Calculations on Zr2Mo5CrN8 [P2/m, #10] (+2.4% (001) biaxial strain) with PET-OMat-S (machine-learned potential) yield a volume per atom of 10.7 Å^3/atom.

With PET-MAD-S 1.6 (machine-learned potential), we obtain for PbHfO3 [P4mm, #99] a volume per atom of 14.3 Å^3/atom. Measurements on PbHfO3 (Pbam) find a volume of 14.12 Å³/atom (diffraction).

With PET-MAD-S 1.6 (machine-learned potential), we obtain for BaZrO2Se [P4/mmm, #123] (10 GPa) a volume per atom of 18.0 Å^3/atom.

Calculations on PtLiSi [F-43m, #216] with MACE-MPA-0 (machine-learned potential) yield a volume per atom of 15.6 Å^3/atom.

With PET-OMat-S (machine-learned potential), we obtain for ZnTiCO [R3m, #160] a volume per atom of 12.7 Å^3/atom.

With MACE-MPA-0 (machine-learned potential), we obtain for CuF2 [P42/mnm] a volume per atom of 11.7 Å^3/atom. Measurements on CuF2 (P21/c) find a volume of 11.45 Å³/atom (diffraction).

Calculations on SnGeO4 [Pnc2] with LAK yield a volume per atom of 10.7 Å^3/atom.

Calculations on InGaAl2P4 [P-4m2] with DFT-PBE yield a volume per atom of 22.1 Å^3/atom.